Computed values

hexagonal tungsten phosphide [P6_3/mmc], at 2.5 GPa, started as wurtzite
functional: LDA (VWN)
remark: doubtful: it includes the strain energy of another functional's geometry
enthalpy relative to the WC type structure: 809.9 meV/atom

trigonal Ti2AgCu3 [P3m1]
functional: EAM (force field)
elastic constant C44: 33.77 GPa
Poisson's ratio (Hill average): 0.361

rhombohedral barium titanate [R3m], -1% biaxial strain in the (0001) plane
functional: DFT (PBE)
volume: 13.3 Å³ per atom
experiment: unstrained BaTiO3 (R3m): volume 12.83 Å³/atom (diffraction)

rhombohedral NiCu2Al2 [R3m]
functional: DFT (PBEsol)
resistivity times mean free path, ρλ (along c): 13.05 10⁻¹⁶ Ω m²

tetragonal Sn3CuO4 [P4mm], -1.6% biaxial strain in the (100) plane
functional: PBE+D3(BJ)
magnetic moment: 0.10 μB per atom

trigonal Ti3Nb3C4 [P-3m1], at 2.5 GPa
functional: r2SCAN meta-GGA
volume: 12.7 Å³ per atom

rhombohedral TiNbNi4Al2 [R-3m]
functional: r2SCAN meta-GGA
remark: doubtful: it includes the strain energy of another functional's geometry
formation energy: -0.54 eV per atom

Pt5InAs [P4/mmm]
functional: DFT (PBE)
volume: 16.8 Å³ per atom

orthorhombic InGaSb2 [Ima2]
functional: PET-MAD-S 1.6 (machine-learned potential)
volume: 32.0 Å³ per atom

tetragonal In2TeSe [P4/mmm]
functional: PET-MAD-S 1.6 (machine-learned potential)
elastic constant C11: 64.04 GPa
elastic constant C12: 36.71 GPa
elastic constant C13: 24.51 GPa
elastic constant C33: 59.62 GPa
elastic constant C44: -25.46 GPa

Sr3Ti2SnO9 [P4/mmm], +4.5% biaxial strain in the (001) plane
functional: DFT (PBE)
remark: doubtful
hole mass (harmonic mean over directions): 1.311 m_e
energy relative to the unstrained cell: 45.72 meV/atom

monoclinic Cd3Zn3S5Se [Cm], +0.5% biaxial strain in the (001) plane
functional: DFT (PBEsol)
lattice constant a: 19.79 Å
lattice constant b: 3.989 Å
lattice constant c: 6.876 Å
density: 4.763 g/cm³
mean distance to the nearest neighbour: 2.385 Å
shortest distance from Se to its first shell of neighbours: 2.448 Å

hexagonal Sr6GaN5 [P6_3/mcm], +2% biaxial strain in the (0001) plane
functional: SevenNet-l3i5+D3(BJ) (machine-learned potential)
volume: 21.3 Å³ per atom
experiment: unstrained Sr6GaN5 (P63/mcm): volume 20.85 Å³/atom (173 K, diffraction)

Mg2SSe [P3m1], at 4 GPa
functional: HSE06@PBE
calculated band gap: 4.01 eV

rhombohedral ScBN2 [R3], on the lattice of AlBN2
functional: PBE+D3(BJ)
electron effective mass: 0.35 electron masses

rhombohedral Al2AsSb [R3m]
functional: DFT (PBE)
electron effective mass: 0.09 electron masses

orthorhombic lutetium tantalate [Cmmm]
functional: MACE-MPA-0 (machine-learned potential)
remark: without LO-TO splitting
highest zone-center phonon: 787 cm⁻¹

trigonal CuBaGaF6 [P312]
functional: DFT (PBEsol)
calculated band gap: 0.51 eV

cubic perovskite cesium cadmium fluoride, -0.8% biaxial strain in the (001) plane
functional: DFT (PBEsol)
electron effective mass: 0.40 electron masses

orthorhombic Ge2SeS [Pmc2_1], +1.2% biaxial strain in the (001) plane
functional: HSE06@PBE
calculated smallest direct gap: 1.846 eV
experiment: unstrained Ge2SeS (alloy, Pnma): smallest direct gap 1.38 eV (polarised absorption and photoreflectance)

tantalum disulfide, 2D sheet, +2% biaxial strain in its plane
functional: r2SCAN meta-GGA
lowest optical phonon at the zone centre (negative if imaginary): 213.3 cm⁻¹

trigonal Zn2SSe [P3m1]
functional: rev-vdW-DF2
formation energy: -0.54 eV per atom

monoclinic TiRu3O8 [C2/m], -1% uniaxial strain along [001]
functional: DFT-LDA
density of states within about 0.4 eV of the Fermi level: 0.695 states/eV per atom
energy relative to the unstrained cell: 0.319 meV/atom
uniaxial stress, positive in tension: -0.927 GPa

CdMg4S4Te [R3m]
functional: PET-OMat-S (machine-learned potential)
shear modulus (Hill average): 16.14 GPa
Young's modulus (Hill average): 43.52 GPa
elastic constant C11: 68.69 GPa
elastic constant C12: 36.50 GPa
elastic constant C13: 34.95 GPa
elastic constant C33: 79.89 GPa

trigonal PbSnBi2 [P3m1], -0.75% biaxial strain in the (0001) plane
functional: PW91
density of states within about 0.2 eV of the Fermi level: 0.298 states/eV per atom

SnGe6SeTe6 [Cm], +4.5% uniaxial strain along [100]
functional: PET-OMat-S (machine-learned potential)
volume: 29.3 Å³ per atom

Nd7Ni5In6Ge3 [P-6]
functional: DFT (PBE)
lattice constant a: 11.44 Å
lattice constant c: 4.146 Å

orthorhombic TaRuRhCo [Pmmm], +1.5% uniaxial strain along [010]
functional: DFT (PBEsol)
longest distance from Ta to its first shell of neighbours: 2.696 Å
mean transverse strain: -0.504 %

silver, at 12 GPa
functional: DFT (PBE)
volume: 16.2 Å³ per atom
experiment: Ag (Fm-3m) at ambient pressure: volume 16.87 Å³/atom (diffraction)

hexagonal AgIn [P-6m2]
functional: DFT-LDA
density of states within about 0.2 eV of the Fermi level: 0.271 states/eV per atom
mean Fermi velocity: 11.35 10⁵ m/s

MnP-type NiSi [Pnma], -1.2% uniaxial strain along [001]
functional: r2SCAN meta-GGA
lowest optical phonon at the zone centre (negative if imaginary): 159.4 cm⁻¹

cubic Mn6AlGaC2 [Fm-3m], +1.6% uniaxial strain along [111]
functional: CHGNet 0.3.0 (machine-learned potential)
volume: 11.0 Å³ per atom